Compound  Symmetry  System  Method  Remark  Result  experiment
NbGaTe₃  C2/m  -  r²SCAN+rVV10  -  formation energy from the elements -0.39 eV/atom  -
ReRuO₄  P4̄2₁m  double counting: following, bands: r2scan, kelvin: 600  r²SCAN+DMFT at 600 K  -  minimum of the magnetic-ion character at the VBM and at the CBM (DMFT, 0 if gapless or if the gap is set by a wide band) 0.00 %  -
Ti₇NiN₈  P2₁/m  -  r2SCAN meta-GGA  -  volume per atom 9.9 A^3/atom  -
Mn₄WNb  P6₃mc  double counting: fixed, bands: r2scan, kelvin: 600  r²SCAN+DMFT at 600 K with a fixed double counting  -  minimum of the magnetic-ion character at the VBM and at the CBM (DMFT, 0 if gapless or if the gap is set by a wide band) 0.00 %  -
Mn₃CuLiSe₄  P4̄3m  -  r2SCAN meta-GGA  -  total magnetic moment per atom 0.00 Bohr magnetons per atom  -
WTiN₂  P4/mmm  -  r2SCAN meta-GGA  -  total magnetic moment per atom 0.00 Bohr magnetons per atom  -
SbSiTe₄  P3̄  -  r²SCAN+rVV10  -  volume per atom 32.4 A^3/atom  -
Sc₄Si₃  C2/c  -  r2SCAN meta-GGA  the magnetic order is undecided  total magnetic moment per atom 0.14 Bohr magnetons per atom  -
GeTc₂O₆ (310)  Pbcn  -  r2SCAN meta-GGA  -  ionization energy 6.33 eV  -
Zn₇Mn₂Mg₃K₃SbP₈  Cm  -  HSE06 hybrid DFT  -  theoretical direct gap E_g^dir 1.53 eV  -
FeNaS₂  I4/mcm  -  r2SCAN meta-GGA  -  volume per atom 19.5 A^3/atom  FeNaS2 (I222): volume 22.84 Å³/atom (diffraction)
Mn₄TiSc  R3m  double counting: fixed, bands: r2scan, kelvin: 600  r²SCAN+DMFT at 600 K with a fixed double counting  -  minimum of the magnetic-ion character at the VBM and at the CBM (DMFT, 0 if gapless or if the gap is set by a wide band) 0.00 %  -
InCu₃O₆  P3̄m1  -  r2SCAN meta-GGA  -  total magnetic moment per atom 0.00 Bohr magnetons per atom  -
CaFe2ScN3  P-4m2  -  r2SCAN meta-GGA  -  formation energy from the elements -0.96 eV/atom  -
Al₂CuO₄  I4₁/amd  -  r²SCANh  -  formation energy from the elements -2.58 eV/atom  Al2CuO4 (Fd-3m): formation enthalpy -1824 kJ/mol (powder, DSC of the reaction with CO)
In₂NiSb₃  Cmc2₁  -  r²SCAN+rVV10  -  volume per atom 29.3 A^3/atom  -